DFT results

compound; symmetry; theory; remark; result; experimental value
orthorhombic LiNi3O4; Immm, orthorhombic; DFT (r2SCAN); -; "maximum local moment m_max 1.59 Bohr magnetons; magnetisation μ0M 0.17 T; magnitude of the spin polarization at the Fermi level 100 %; lowest energy among non-FM spin configurations, referenced to FM -89 meV per magnetic atom"; -
YMnAl; Imma; r2SCAN+rVV10; -; "maximum local moment m_max 3.80 Bohr magnetons; magnetisation μ0M 0.00 T; magnitude of the spin polarization at the Fermi level 0.0 %; lowest energy among non-FM spin configurations, referenced to FM -63 meV per magnetic atom"; -
KTi2ICl4; C2/m; r2SCAN+U; -; "maximum local moment m_max 1.51 Bohr magnetons; magnetisation μ0M 0.00 T; lowest energy among non-FM spin configurations, referenced to FM -64 meV per magnetic atom"; -
cubic K2ReBr6; -; DFT (r2SCAN); -; "maximum local moment m_max 1.98 Bohr magnetons; magnetisation μ0M 0.00 T; lowest energy among non-FM spin configurations, referenced to FM -17 meV per magnetic atom"; -
tetragonal Cs2NiO2; I4/mmm, tetragonal; DFT (r2SCAN); -; "maximum local moment m_max 1.27 Bohr magnetons; magnetisation μ0M 0.00 T; lowest energy among non-FM spin configurations, referenced to FM -5 meV per magnetic atom"; -
Fe7V3O16; Cm; r2SCAN+U; -; "maximum local moment m_max 3.91 Bohr magnetons; magnetisation μ0M 0.54 T; lowest energy among non-FM spin configurations, referenced to FM -79 meV per magnetic atom"; -
C15 SrRh2; -; DFT (r2SCAN); -; "maximum local moment m_max 0.29 Bohr magnetons; magnetisation μ0M 0.11 T; magnitude of the spin polarization at the Fermi level 35 %; lowest energy among non-FM spin configurations, referenced to FM 9 meV per magnetic atom"; -
rhombohedral K2Mn3Br8; R-3m, rhombohedral; r2SCAN+U+rVV10; the magnetic order is undecided; "maximum local moment m_max 4.57 Bohr magnetons; magnetisation μ0M 0.43 T; lowest energy among non-FM spin configurations, referenced to FM 0.0 meV per magnetic atom"; -
monoclinic CuCoF6; P2/c, monoclinic; r2SCAN+U; -; "maximum local moment m_max 3.09 Bohr magnetons; magnetisation μ0M 0.00 T; lowest energy among non-FM spin configurations, referenced to FM -144 meV per magnetic atom"; -
tetragonal BaFe2Se4; I4/m, tetragonal; r2SCAN+rVV10; -; "maximum local moment m_max 3.23 Bohr magnetons; magnetisation μ0M 0.00 T"; ordered moment 2.09 μB (for Fe, at 2 K, by neutron diffraction, on a powder)
trigonal CoRe2O8; P-3m1, trigonal; r2SCAN+U; the magnetic order is undecided; "maximum local moment m_max 2.63 Bohr magnetons; magnetisation μ0M 0.19 T; lowest energy among non-FM spin configurations, referenced to FM 0.0 meV per magnetic atom"; saturation moment per atom 0.1818 μB (powder, 2 K, VSM M-H curve to 9 T)
trigonal RbVMo2O8; P-3m1, trigonal; DFT (r2SCAN); the magnetic order is undecided; "maximum local moment m_max 1.39 Bohr magnetons; magnetisation μ0M 0.11 T"; -
spinel CdCr2O4; -; r2SCAN+rVV10; -; "maximum local moment m_max 2.44 Bohr magnetons; magnetisation μ0M 0.00 T; lowest energy among non-FM spin configurations, referenced to FM -2 meV per magnetic atom"; -
orthorhombic ScTi3S6; Cmc21, orthorhombic; DFT (r2SCAN); the magnetic order is undecided; "maximum local moment m_max 0.62 Bohr magnetons; magnetisation μ0M 0.00 T; lowest energy among non-FM spin configurations, referenced to FM -2 meV per magnetic atom"; -
orthorhombic Fe7Co4Si5; Amm2, orthorhombic; DFT-PBE; -; "maximum local moment m_max 2.69 Bohr magnetons; magnetisation μ0M 1.06 T; magnitude of the spin polarization at the Fermi level 84 %; lowest energy among non-FM spin configurations, referenced to FM 84 meV per magnetic atom"; -
TiMnSn4; P6222; DFT (r2SCAN); -; "maximum local moment m_max 3.66 Bohr magnetons; magnetisation μ0M 0.27 T; magnitude of the spin polarization at the Fermi level 12 %; lowest energy among non-FM spin configurations, referenced to FM 32 meV per magnetic atom"; -
cubic EuGa3; Pm-3m, cubic; DFT (r2SCAN); -; "maximum local moment m_max 6.66 Bohr magnetons; magnetisation μ0M 0.00 T; magnitude of the spin polarization at the Fermi level 0.0 %; lowest energy among non-FM spin configurations, referenced to FM -30 meV per magnetic atom"; -
monoclinic Ru2O5; C2/c, monoclinic; PBE0; -; "maximum local moment m_max 1.26 Bohr magnetons; magnetisation μ0M 0.00 T"; -
tetragonal LaScGe; I4/mmm, tetragonal; DFT (r2SCAN); -; "maximum local moment m_max 0.26 Bohr magnetons; magnetisation μ0M 0.15 T; magnitude of the spin polarization at the Fermi level 61 %"; -
MoO2-type TcO2; -; DFT (r2SCAN); -; "maximum local moment m_max 1.18 Bohr magnetons; magnetisation μ0M 0.00 T; lowest energy among non-FM spin configurations, referenced to FM -119 meV per magnetic atom"; -
rhombohedral Ti2MnPtSb2; R3m, rhombohedral; DFT (r2SCAN); the magnetic order is undecided; "maximum local moment m_max 2.47 Bohr magnetons; magnetisation μ0M 0.10 T; magnitude of the spin polarization at the Fermi level 99 %"; -
B2 MnNi; -; DFT (r2SCAN); -; "maximum local moment m_max 3.78 Bohr magnetons; magnetisation μ0M 2.25 T; magnitude of the spin polarization at the Fermi level 39 %; lowest energy among non-FM spin configurations, referenced to FM 139 meV per magnetic atom"; -
tetragonal W2MnB2; P4/mbm, tetragonal; DFT-PBEsol; -; "maximum local moment m_max 1.75 Bohr magnetons; magnetisation μ0M 0.00 T; magnitude of the spin polarization at the Fermi level 0.0 %; lowest energy among non-FM spin configurations, referenced to FM -31 meV per magnetic atom"; -
monoclinic RbRuBrF5; P21/m, monoclinic; DFT (r2SCAN); -; "maximum local moment m_max 1.51 Bohr magnetons; magnetisation μ0M 0.00 T; lowest energy among non-FM spin configurations, referenced to FM -26 meV per magnetic atom"; -